Computed values

HSE gives a Zr$_{\mathrm{Ti}}$ center (next to 6 N) in trigonal MoTiCN [P$\bar{3}$m1, No. 164] (1/8 substitution) a density of states within about 0.4 eV of the Fermi level of 0.353 states/eV per atom.

HSE gives tetragonal Pt$_8$Hf (1 0 0) [I4/mmm, No. 139] (12.6-Å-thick slab) (remark: doubtful: it includes the strain energy of another functional's geometry) a surface energy of 2.26 J/m².

optPBE-vdW gives orthorhombic NbScP (1 1 0) [Pnma, No. 62] (9.4-Å-thick slab) a density of states within about 0.2 eV of the Fermi level of 0.676 states/eV per atom.

r²SCAN+rVV10 predicts that a neutral tungsten-site vacancy (site 2 of 2) in W2TiMoTe8 [P3m1] (calculated in a cell of 36 atoms) has a mean outward shift of the defect site's first shell of neighbours of -0.028 Å and a largest shift of a host atom of 0.051 Å.

GGA-PBEsol gives CaCrMoO6 [Cm] a volume of 14.7 Å³ per atom.

r²SCAN predicts that hexagonal SRO [P6$_3$/mmc, No. 194] has a net moment of 0.23 μB per atom. As measured, SrRuO3 (Pnma) has a net moment of 0.324 μB/atom (roughly, extrapolated to 0 K, by SQUID magnetometry, on a single crystal).

r²SCAN gives monoclinic Ni$_5$Co (0 0 1) [P2/m, No. 10] (6.0-Å-thick slab) (remark: doubtful: it includes the strain energy of another functional's geometry) a surface energy of 2.03 J/m².

DFT-LDA gives a neutral Cu$_{\mathrm{Ag}}$ center (site 1 of 4) in triclinic CuAg$_7$ [P$\bar{1}$, No. 2] (supercell size: 24 atoms, chemical potential limit: Cu-rich) (remark: doubtful: it includes the strain energy of another functional's geometry) a defect formation energy of 0.56 eV.

GGA-PBEsol predicts that orthorhombic Sn$_3$Ga$_2$InAg$_2$ [C222, No. 21] has a volume of 21.5 Å³ per atom.

r²SCAN gives Ta3NbSn2O12 [P1] an energy of formation of -2.70 eV per atom.

r²SCAN predicts that a C$_{\mathrm{Ge}}$ center (next to 4 Ge) in tetragonal Ge$_3$Si$_7$ [I$\bar{4}$m2, No. 119] (1/9 substitution) has a lattice constant a of 3.845 Å, a lattice constant c of 27.14 Å, a mean distance from the doped site to its 4 nearest neighbours of 2.071 Å and a change in volume per atom of -3.925 %.

HSE gives a neutral v$_{\mathrm{Al}}$ center in rhombohedral Al$_3$PdCa$_2$ [R$\bar{3}$m, No. 166] (24-atom host supercell, chemical potentials taken from the elemental phases) (remark: doubtful: it includes the strain energy of another functional's geometry) a defect formation energy of 1.48 eV.